Computed values

With DFT (PBE), we obtain for AuCu3-type YIn3 [Pm-3m] a lattice constant a of 4.654 Å, a ρ of 7.139 g cm⁻³, a nearest-neighbor distance averaged over all atoms of 3.291 Å and a shortest interatomic distance of 3.291 Å. When it is measured, a = 4.592 Å (experimental value quoted from Havinga et al. 1970).

With DFT (PBE), we obtain for alpha-Cs3Sb2Cl9 [P321] a lattice constant a of 7.823 Å and a lattice constant c of 9.493 Å. In experiments on Cs3Sb2Cl9 (P321), a = 7.633, c = 9.345 Å (diffraction).

With DFT (PBE), we obtain for O substituting for N in spinel Sn3N4 [Fd-3m] (12.5% O) a lattice constant a of 9.236 Å, an average of the 4 shortest interatomic distances from the doping site of 2.260 Å and a ΔV/V (per-atom volumes) of 3.130 %.

Calculations on Co substituting for Fe (4-fold site) in magnetite (Fe3O4) [Fd-3m] (1 in 12) with DFT (PBEsol) yield a lattice constant a of 8.244 Å, an average of the 4 shortest interatomic distances from the doping site of 1.848 Å and a ΔV/V (per-atom volumes) of -0.826 %.

Calculations on Zn substituting for Ni in LaNiBN [P4/nmm] (1 in 8) with DFT-LDA yield a lattice constant a of 3.686 Å, a lattice constant c of 7.370 Å, an average of the 4 shortest interatomic distances from the doping site of 2.170 Å and a ΔV/V (per-atom volumes) of 1.142 %.

With DFT (PBE), we obtain for TiNbO4 [I-4m2] a lattice constant a of 3.922 Å, a lattice constant c of 9.777 Å, a ρ of 4.522 g cm⁻³, a nearest-neighbor distance averaged over all atoms of 2.004 Å and a shortest interatomic distance of 2.002 Å.

Calculations on carbon at the nitrogen position (C(N)) in w-InN (1 out of 18) with r2SCAN meta-GGA yield a lattice constant a of 3.551 Å, a lattice constant c of 5.759 Å, an average of the 4 shortest interatomic distances from the doping site of 2.178 Å and a ΔV/V (per-atom volumes) of 0.516 %.

With DFT (PBE), we obtain for defect chalcopyrite CdGa2Se4 a lattice constant a of 5.867 Å, a lattice constant c of 10.98 Å, a ρ of 4.988 g cm⁻³, a nearest-neighbor distance averaged over all atoms of 2.488 Å and a mean interatomic distance between gallium and its 4 nearest neighbouring atoms of 2.455 Å. Experimentally, it has a = 5.74 Å and a density of 5.32 g/cm³ (defect chalcopyrite).

With DFT (PBEsol), we obtain for Hf4CN3 [Cmmm] a lattice constant a of 6.402 Å, a lattice parameter b of 9.048 Å and a lattice constant c of 3.203 Å.

With DFT (PBEsol), we obtain for zinc at the gallium position (Zn(Ga)) in Li3SrGaTe4 [P-43m] (1 out of 4) a lattice constant a of 6.527 Å, an average of the 4 shortest interatomic distances from the doping site of 2.658 Å and a ΔV/V (per-atom volumes) of 0.307 %.

With DFT (PBEsol), we obtain for In substituting for Si in CaAl2Si2 [P-3m1] (1 in 12) a lattice constant a of 4.149 Å, a lattice constant c of 7.077 Å, an average of the 4 shortest interatomic distances from the doping site of 2.690 Å and a ΔV/V (per-atom volumes) of 1.897 %.

With DFT (PBEsol), we obtain for sulfur at the nitrogen position (S(N)) (next to 1 Ge and 2 Si) in GeSiN2O [Cm] (with 8.33% sulfur) a lattice constant a of 5.784 Å, a lattice parameter b of 9.210 Å, a lattice constant c of 5.038 Å, an average of the 3 shortest interatomic distances from the doping site of 2.229 Å and a ΔV/V (per-atom volumes) of 3.748 %.

Calculations on LaPd2Sb2 [P4/nmm] with DFT (PBE) yield a lattice constant a of 4.697 Å, a lattice constant c of 10.60 Å, a ρ of 8.454 g cm⁻³, a nearest-neighbor distance averaged over all atoms of 2.822 Å and a shortest interatomic distance of 2.617 Å. Experimentally, LaPd2Sb2 (P4/nmm) has a = 4.568, c = 10.266 Å (CaBe2Ge2 type, polycrystal, x-ray diffraction).

With DFT (PBEsol), we obtain for TiNbN2 [I41/amd] a lattice constant a of 4.299 Å, a lattice constant c of 8.592 Å, a ρ of 7.059 g cm⁻³, a nearest-neighbor distance averaged over all atoms of 2.116 Å and a shortest interatomic distance of 2.104 Å.

With DFT (PBE), we obtain for RbTl2Bi [I4/mmm] (ε_biaxial = -0.8%, strain plane (001)) a lattice constant a of 5.816 Å and a lattice constant c of 8.429 Å.

With PBE+D3(BJ), we obtain for CuSnO2 [P4mm] a lattice constant a of 3.845 Å, a lattice constant c of 4.148 Å, a ρ of 5.802 g cm⁻³, a nearest-neighbor distance averaged over all atoms of 2.031 Å and a mean interlayer distance of 4.149 Å.

Calculations on aluminum at the silicon position (Al(Si)) in ordered Ge1.5Si1.5N4 [R3] (1 out of 6) with DFT (PBEsol) yield a lattice constant a of 9.433 Å, a lattice constant c of 5.782 Å, an average of the 4 shortest interatomic distances from the doping site of 1.878 Å and a ΔV/V (per-atom volumes) of 1.478 %.

With r2SCAN meta-GGA, we obtain for ordered Si0.5Ge0.125Sn0.375 [P2] a lattice constant a of 5.867 Å, a lattice parameter b of 5.922 Å and a lattice constant c of 5.878 Å.

Calculations on Bi substituting for Sn in CoSn2 [I4/mcm] (1 in 16) with DFT (PBEsol) yield a lattice constant a of 6.289 Å, a lattice constant c of 5.448 Å, an average of the 15 shortest interatomic distances from the doping site of 3.160 Å and a ΔV/V (per-atom volumes) of 1.224 %.

Calculations on In substituting for Mg (next to 1 S and 3 Se) in Mg3SSe2 [Imm2] (1 in 15) with DFT (PBEsol) yield a lattice constant a of 4.149 Å, a lattice parameter b of 12.50 Å, a lattice constant c of 5.867 Å, an average of the 4 shortest interatomic distances from the doping site of 2.719 Å and a ΔV/V (per-atom volumes) of 1.897 %.

Calculations on bismuth at the tellurium position (Bi(Te)) in ordered SnS1.5Te0.5 [R-3m] (1 out of 4) with DFT (PBEsol) yield a lattice constant a of 7.709 Å, a lattice constant c of 17.65 Å, an average of the 3 shortest interatomic distances from the doping site of 3.091 Å and a ΔV/V (per-atom volumes) of -0.949 %.

Calculations on niobium at the tungsten position (Nb(W)) in WMoS2Se2 [P3m1] (1 out of 4) with PBE+D3(BJ) yield a lattice constant a of 3.238 Å, a lattice constant c of 12.32 Å, an average of the 6 shortest interatomic distances from the doping site of 2.499 Å and a ΔV/V (per-atom volumes) of 0.447 %.

With DFT-LDA, we obtain for tin at the indium position (Sn(In)) in Pd8In2Se [P4/mmm] (with 12.5% tin) a lattice constant a of 3.967 Å, a lattice constant c of 10.86 Å, an average of the 12 shortest interatomic distances from the doping site of 2.786 Å and a ΔV/V (per-atom volumes) of 0.082 %.

With DFT (PBEsol), we obtain for boron at the germanium position (B(Ge)) (site 5 of 6) in ordered Ge1.5Si1.5C [Pmm2] (with 16.7% boron) a lattice constant a of 3.370 Å, a lattice parameter b of 3.394 Å, a lattice constant c of 20.22 Å, an average of the 4 shortest interatomic distances from the doping site of 2.013 Å and a ΔV/V (per-atom volumes) of -6.849 %.